{"formula": "Ba2B6O9(OH)4", "sg": "P21, No. 4", "xc": "r2SCAN meta-GGA", "static permittivity": 7.7}
{"formula": "RbGeICl2", "sg": "Cm, No. 8", "xc": "r²SCAN+rVV10", "static permittivity": 16.2}
{"formula": "Cs2PbB2O5", "sg": "C2, No. 5", "xc": "r2SCAN meta-GGA", "static permittivity": 10.5}
{"formula": "ordered RbAt3I0.5Br0.5", "sg": "P1, No. 1", "xc": "r²SCAN+rVV10", "static permittivity": 15.1}
{"formula": "RbB5C", "sg": "P4/nmm, No. 129", "xc": "r2SCAN meta-GGA", "static permittivity": 6.8}
{"formula": "CsScS2", "sg": "P63/mmc, No. 194", "xc": "r²SCAN+rVV10", "static permittivity": 13.3}
{"formula": "cubic perovskite CsMgCl3", "xc": "r2SCAN meta-GGA", "static permittivity": 8.2}
{"formula": "tetragonal BaC2", "sg": "I4/mmm, No. 139", "xc": "HSE06 hybrid DFT", "static permittivity": 11.1}
{"formula": "Cs2AgClF8", "sg": "Immm", "xc": "r2SCAN meta-GGA", "static permittivity": 8.1}
{"formula": "Ca2LuBiO6", "sg": "R-3, No. 148", "xc": "r²SCAN+rVV10", "static permittivity": 19.3}
{"formula": "KSb5S8", "sg": "Pc", "xc": "r²SCAN+rVV10", "static permittivity": 35.2}
{"formula": "Ca(SCN)2", "sg": "P42/nmc, No. 137", "xc": "r²SCAN+rVV10", "static permittivity": 8.0}
{"formula": "ordered K0.5Na0.5Cl", "sg": "Imma, No. 74", "xc": "r2SCAN meta-GGA", "static permittivity": 10.6}
{"formula": "LaAg(IO3)4", "sg": "Cc, No. 9", "xc": "r²SCAN+rVV10", "static permittivity": 11.8}
{"formula": "LuBO3", "sg": "R3, No. 146", "xc": "r2SCAN meta-GGA", "static permittivity": 8.6}
{"formula": "Cu2ZrSeI4", "sg": "I4, No. 79", "xc": "r²SCAN+rVV10", "static permittivity": 17.1}
{"formula": "orthorhombic PrScO3", "xc": "DFT-LDA", "static permittivity": 23.6, "measured": "PrScO3 (Pnma): static permittivity = 29 (film, along b, microwave microscopy)"}
{"formula": "AlRhO3", "sg": "P63/mmc, No. 194", "xc": "r2SCAN meta-GGA", "static permittivity": 10.1}
{"formula": "tetragonal TlInTe2", "sg": "I4/mcm, No. 140", "xc": "r²SCAN+rVV10", "static permittivity": 30.1}
{"formula": "ZnCrO4", "sg": "Cmcm, No. 63", "xc": "r²SCAN+rVV10", "static permittivity": 9.8}
{"formula": "thortveitite-type Sc2Si2O7", "xc": "r2SCAN meta-GGA", "static permittivity": 9.8}
{"formula": "GeBr2", "sg": "Pnma, No. 62", "xc": "r2SCAN meta-GGA", "static permittivity": 22.1}
{"formula": "InOCl", "sg": "Pmmn, No. 59", "xc": "r²SCAN+rVV10", "static permittivity": 7.2}
{"formula": "ScAl2BC2O2", "sg": "P-3m1", "xc": "r2SCAN meta-GGA", "static permittivity": 12.6}